{"formula": "Ag₂SiS₃", "sg": "P2₁/c, #14", "case": "(001)-plane biaxial strain: +1%", "xc": "r²SCAN", "V/N [Å3/atom]": 21.6}
{"formula": "C₄F₆", "sg": "R-3m, #166", "case": "(0001)-plane biaxial strain: +1%", "xc": "SevenNet-l3i5+D3(BJ) (machine-learned potential)", "V/N [Å3/atom]": 13.2}
{"formula": "LuSc₂ZnN", "sg": "P4/mmm, #123", "xc": "HSE06", "V/N [Å3/atom]": 18.0}
{"formula": "PbSn₂ZnTe₄", "sg": "Pmm2, #25", "case": "at 1 GPa", "xc": "r²SCAN", "V/N [Å3/atom]": 30.9}
{"formula": "Ni₃Sn₄", "sg": "C2/m, #12", "xc": "GGA-PBEsol", "V/N [Å3/atom]": 17.5, "experiment": "volume = 17.86 Å³/atom (diffraction)"}
{"formula": "Ti₂Ni₃", "sg": "Cmcm, #63", "case": "ε_[100] = +1%, uniaxial", "xc": "MACE-MPA-0 (machine-learned potential)", "V/N [Å3/atom]": 13.0}
{"formula": "Cr3Co", "sg": "Cmcm", "xc": "GGA-PBEsol", "remark": "doubtful", "V/N [Å3/atom]": 11.1}
{"formula": "Ca2ScRuO6", "sg": "C2/m", "xc": "HSE06", "V/N [Å3/atom]": 11.9}
{"formula": "GeHfO₃", "sg": "Pm-3m, #221", "xc": "MACE-MPA-0 (machine-learned potential)", "V/N [Å3/atom]": 13.8}
{"formula": "WMn₂Zn", "sg": "P4/mmm, #123", "xc": "HSE12", "remark": "doubtful", "V/N [Å3/atom]": 15.7}
{"formula": "Sb₃AsS₃", "sg": "R-3m, #166", "xc": "r2SCAN+D3(BJ)", "V/N [Å3/atom]": 25.0}
{"formula": "Na₂MnSiSe₄", "sg": "P-4, #81", "xc": "GGA-PBEsol", "V/N [Å3/atom]": 25.4}
{"formula": "RhCo₅Ir₃", "sg": "Imm2, #44", "xc": "GGA-PBEsol", "remark": "doubtful", "V/N [Å3/atom]": 11.9}
{"formula": "Zr8C4S", "sg": "P-4m2", "xc": "SevenNet-l3i5 (machine-learned potential)", "V/N [Å3/atom]": 17.1}
{"formula": "Pt2NiSi3", "sg": "R3m", "xc": "GGA-PBEsol", "V/N [Å3/atom]": 15.2}
{"formula": "Sc₃SbTe₂", "sg": "C2/m, #12", "case": "Immm ordered phase", "xc": "PET-OMat-S (machine-learned potential)", "V/N [Å3/atom]": 25.7}
{"formula": "Au₇Cu", "sg": "Fmmm, #69", "xc": "HSE12", "V/N [Å3/atom]": 17.0}
{"formula": "delafossite silver aluminate", "sg": "R-3m, #166", "case": "ε_[11-20] = +0.75%, uniaxial", "xc": "GGA-PBEsol", "V/N [Å3/atom]": 11.0, "experiment": "unstrained AgAlO2 (P63/mmc): volume = 11.09 Å³/atom (diffraction)"}
{"formula": "AlGa4NP4", "sg": "R3m", "xc": "PET-OMat-S (machine-learned potential)", "V/N [Å3/atom]": 18.7}
{"formula": "TaV₃O₈", "sg": "R-3, #148", "xc": "vdW-DF-C09", "V/N [Å3/atom]": 9.4}
{"formula": "HfZrO2Se2", "sg": "Pmm2", "case": "at 4 GPa", "xc": "MACE-MPA-0 (machine-learned potential)", "V/N [Å3/atom]": 19.5}
{"formula": "CuGa₂SiO₆", "sg": "P-6m2, #187", "xc": "rev-vdW-DF2", "V/N [Å3/atom]": 10.8}
{"formula": "Pb2Si6C7Ge", "sg": "R3m", "xc": "GGA-PBEsol", "V/N [Å3/atom]": 13.2}
{"formula": "Ge₄Si₇C", "sg": "P3m1, #156", "case": "(0001)-plane biaxial strain: -1.5%", "xc": "HISS", "V/N [Å3/atom]": 18.5}
{"formula": "epsilon-Cu3Sn", "sg": "Pmmn", "xc": "SevenNet-0 (machine-learned potential)", "V/N [Å3/atom]": 14.5, "experiment": "volume = 14.05 Å³/atom (diffraction)"}
{"formula": "Cd₃Ga₃Si₂SbO₁₄", "sg": "P321, #150", "xc": "SevenNet-0 (machine-learned potential)", "V/N [Å3/atom]": 12.6}
{"formula": "Zr₃AlC", "sg": "Pm-3m, #221", "xc": "PET-OMat-S (machine-learned potential)", "V/N [Å3/atom]": 18.5}
{"formula": "Cd₅Mg₂Te₇", "sg": "R3m, #160", "xc": "HSE06", "V/N [Å3/atom]": 34.8}
{"formula": "KLiMnO2", "sg": "C2/m", "case": "spins ferromagnetic", "xc": "HISS", "V/N [Å3/atom]": 13.5}
{"formula": "TaFeRh₆", "sg": "P4/mmm, #123", "xc": "r²SCAN", "V/N [Å3/atom]": 14.0}
{"formula": "rock-salt scandium monoselenide", "case": "(111)-plane biaxial strain: -4.5%", "xc": "SevenNet-0 (machine-learned potential)", "V/N [Å3/atom]": 20.0, "experiment": "unstrained ScSe (Fm-3m): volume = 20.09 Å³/atom (diffraction)"}
{"formula": "CaZn₂O₃", "sg": "Immm, #71", "case": "at 10 GPa", "xc": "MACE-MPA-0 (machine-learned potential)", "V/N [Å3/atom]": 11.2}